Simulation summary

MACE-MPA-0 (machine-learned potential) run on WAl5 (R32) (remark: without LO-TO splitting) finished: highest optical phonon frequency at Γ = 336 cm⁻¹
HSE12 run on La2AgF8 (C2/m) (remark: without LO-TO splitting) finished: highest optical phonon frequency at Γ = 451 cm⁻¹
vdW-DF2 run on InVO₄ (F4̄3m) (remark: without LO-TO splitting) finished: highest optical phonon frequency at Γ = 925 cm⁻¹ [lab value: InVO4 (Cmcm): highest zone-centre phonon 918 cm⁻¹ (Raman)]
DFT (PBEsol) run on Co₄N (Pm3̄m), ε_biax = +2.4% in the (001) plane (remark: without LO-TO splitting) finished: highest optical phonon frequency at Γ = 737 cm⁻¹
r2SCAN meta-GGA run on Ag₂CdZrS₄ (I4̄2m), ε_biax = -1% in the (100) plane (remark: without LO-TO splitting) finished: highest optical phonon frequency at Γ = 363 cm⁻¹
DFT (PBEsol) run on Mg₂Cd₂ZnTe₅ (R3m) (remark: without LO-TO splitting) finished: highest optical phonon frequency at Γ = 277 cm⁻¹
PET-OMAD-S (machine-learned potential) run on Mg2ScPb (P4/mmm), on the lattice of Mg2ScSn (remark: without LO-TO splitting) finished: highest optical phonon frequency at Γ = 260 cm⁻¹
r2SCAN meta-GGA run on Zn4SiGeO8 (F-43m) (remark: without LO-TO splitting) finished: highest optical phonon frequency at Γ = 797 cm⁻¹